DFT results

Pb4MnSe2Te3 [I4mm, tetragonal]
functional: r²SCAN+rVV10
remark: not the ground state
cell volume per atom: 30 Å3/atom

beta-As2Te3, +1.6% axial strain in the [0001] direction
functional: HSE06+D3
cell volume per atom: 28 Å3/atom
observed: unstrained As2Te3 (C2/m): volume 28.47 Å³/atom (diffraction)